Compound, Symmetry, System, Method, Remark, Result, observed
Ca2V3O8, "C2/m, no. 12", +0.75% biaxial strain in the (001) plane, LDA, -, theoretical energy gap 0.0 eV, -
Sr2Fe4GeP3, "Amm2, no. 38", -, r2SCAN, -, electronic density of states near the Fermi level (within about 0.2 eV) 0.536 states/eV per atom, -
LuHI2, P63/mmc, -, PET-OMat-S+D3(BJ) (machine-learned potential), -, average volume per atom 25 Å³ per atom, -
Gd3Se2F4, "I4/mmm, no. 139", -, PBEsol, -, lowest zone-centre optic mode frequency (negative when imaginary) 42.22 1/cm, -
SnSi6CGe6, R3m, -, SG4, -, electronic density of states near the Fermi level (within about 0.4 eV) 0.113 states/eV per atom, -
AlInS3, "R3m, no. 160", -, LDA, -, average volume per atom 21 Å³ per atom, -
NbCu2CoAl2, "Pmma, no. 51", -1% uniaxial strain along [010], HSE06, -, average volume per atom 13 Å³ per atom, -
Ruddlesden-Popper Sr2SnO4, "I4/mmm, no. 139", -2% uniaxial strain along [110], mTASK, -, theoretical energy gap 4.8 eV, "unstrained Sr2SnO4 (Cmce): optical gap = 4.6 eV (roughly, at an unstated temperature, by optical absorption)"
CuTlS2, "P-4m2, no. 115", -, vdW-DF2, -, average volume per atom 26 Å³ per atom, CuTlS2 (I-42d): volume = 21.87 Å³/atom (diffraction)
PtN2, Pa-3, -1.6% biaxial strain in the (001) plane, r2SCAN+D3(BJ)+SOC, doubtful, direction-averaged hole mass mh (harmonic mean) 0.316 m0, -
La3FeO6, "Cmc2_1, no. 36", no spin, PBEsol, -, theoretical energy gap 0.0 eV, -
Sc4InC2Pb, "P-6m2, no. 187", -, PET-OMAD-S (machine-learned potential), -, lowest zone-centre optic mode frequency (negative when imaginary) 36.75 1/cm, -